Calculated properties

With PET-MAD-S 1.6 (machine-learned potential), we obtain for monoclinic ordered AlP<sub>0.75</sub>As<sub>0.25</sub> (Cm) (remark: without LO-TO splitting) a highest Γ-point phonon frequency of 430 cm⁻¹.

With GGA-PBE, we obtain for a neutral vanadium vacancy (site 2 of 2) in orthorhombic NbV<sub>3</sub>O<sub>8</sub> (Cmmm) (24 atoms/cell) a density of electronic states g(E) within roughly 0.4 eV on either side of the Fermi level of 0.324 states/eV per atom, a spin polarization near E<sub>F</sub> of 65.13 %, a M<sub>tot</sub> per cell of 2.848 μB and a highest spin magnetic moment among all atomic sites of 0.528 μB.

Calculations on orthorhombic Mg<sub>4</sub>Cd<sub>4</sub>S<sub>4</sub>Te<sub>3</sub>Se (Imm2) with GGA-PBEsol yield a formation energy per atom of -0.82 eV/atom.

With GGA-PBEsol, we obtain for gallium on the silicon site (next to 3 Hf, 2 Si and 4 Zr) in monoclinic ordered Zr<sub>0.5</sub>Hf<sub>0.5</sub>Si (P2<sub>1</sub>/m) (1-in-16 replacement) a substitutional energy of 0.52 eV.

With HSEsol, we obtain for a (101) film of RbInTe2 (about 8 Å thick) an ionisation energy of 5.16 eV.

With HSE06@PBE, we obtain for a slab cut parallel to the (110) plane of SiS<sub>2</sub> (~10 Å thick, outermost S replaced by Se) an electron affinity of 3.88 eV.

Calculations on a two-dimensional crystal of orthorhombic Sb<sub>2</sub>Se<sub>3</sub> (Pnma) (2 monolayers) with HSE06+D3(BJ) yield an electron affinity of 4.11 eV. Measurements on Sb2Se3 (Pnma) find an electron affinity of 4.15 eV.

With PET-OMat-S (machine-learned potential), we obtain for arsenic on the selenium site in cubic ordered Cd<sub>0.75</sub>Zn<sub>0.25</sub>Se (P-43m) (1-in-16 replacement) a substitutional energy of 1.62 eV.

With GGA-PBE, we obtain for a neutral germanium-on-platinum antisite in monoclinic PtNiGeSi (P2<sub>1</sub>/m) (32-site supercell, all Δμ = 0 relative to the elemental phases) a formation energy E<sub>f</sub> of 2.59 eV.

Calculations on a neutral titanium-on-strontium antisite in tetragonal SrCaTi<sub>2</sub>O<sub>6</sub> (I-42m) (40-site supercell, all Δμ = 0 relative to the elemental phases) with PET-OMat-S (machine-learned potential) yield a formation energy E<sub>f</sub> of 3.43 eV.

With r²SCAN, we obtain for a two-dimensional crystal of monoclinic ordered WS<sub>0.5</sub>Se<sub>1.5</sub> (P2/m) (2 monolayers) an ionisation energy of 4.90 eV.

With r2SCAN+D4, we obtain for the (10-10) surface of Na2ThF6 (P-62m) (5.2 Å film) a computed minimum direct band gap of 7.163 eV.

With GGA-PBE, we obtain for germanium on the aluminum site (site 2 of 3) in trigonal InGa<sub>2</sub>Al<sub>3</sub>N<sub>6</sub> (P3m1) (1-in-9 replacement) (remark: doubtful) a M<sub>tot</sub> per cell of 0.123 μB and a highest spin magnetic moment among all atomic sites of 0.008 μB.

With GGA-PBE, we obtain for the (010) face of orthorhombic PtPdGe<sub>2</sub> (Pmn2<sub>1</sub>) (film thickness 17.2 Å) an electron work function of 4.45 eV.

Calculations on a neutral nitrogen vacancy in tetragonal In<sub>2</sub>GaAlN<sub>4</sub> (I-42m) (32 atoms/cell) with GGA-PBE yield an average outward relaxation of the first-neighbor shell around the defect of -0.005 angstrom and a maximum change in position of a host atom of 0.183 angstrom.

With LDA, we obtain for monoclinic Hf<sub>4</sub>ZnSn (C2/m) a density of electronic states g(E) within roughly 0.2 eV on either side of the Fermi level of 0.489 states/eV per atom.

Calculations on monoclinic ordered In<sub>0.8</sub>Ga<sub>0.2</sub>As (Cm) with HSE06+D3(BJ) yield a computed largest energy gap near the Fermi level of 0.217 eV and a computed highest occupied to lowest unoccupied eigenvalue gap of 0.217 eV. In experiments on In0.8Ga0.2As (alloy, zinc blende, F-43m), the band gap is 0.52 eV (film, 300 K, photoluminescence).

Calculations on HgZnSeTe (R3m) with GGA-PBE yield a cell volume per atom of 29.9 A^3/atom.

Calculations on rhombohedral InScNP (R3m) with GGA-PBEsol yield a computed highest occupied to lowest unoccupied eigenvalue gap of 0.196 eV.

Calculations on the (010) face of monoclinic RhCuAl<sub>2</sub> (C2/m) (film thickness 8.6 Å) with GGA-PBEsol yield an electron work function of 4.32 eV.

Calculations on the (110) face of tetragonal MnAu<sub>4</sub> (I4/m) (film thickness 13.6 Å) with LDA yield an electron work function of 4.97 eV.

With GGA-PBE, we obtain for the (11-20) face of trigonal ordered Sc<sub>0.5</sub>Al<sub>0.5</sub>N (P3m1) (film thickness 5.0 Å) a surface energy per unit area of 1.54 J m⁻².

With GGA-PBEsol, we obtain for the (0001) surface of CoNi2 (P-3m1) (18.0 Å film) an avg. NN distance r<sub>NN</sub> of 2.430 angstrom, a slab thickness between the outermost nuclei of 15.95 angstrom and a smallest interatomic separation of 2.417 angstrom.

Calculations on TiGeSi (F222) with GGA-PBEsol yield a lattice parameter a of 4.881 angstrom, a lattice parameter b of 8.366 angstrom, a lattice constant c of 8.627 angstrom, a theoretical density of 5.604 g/cm^3, an avg. NN distance r<sub>NN</sub> of 2.573 angstrom and a smallest interatomic separation of 2.573 angstrom.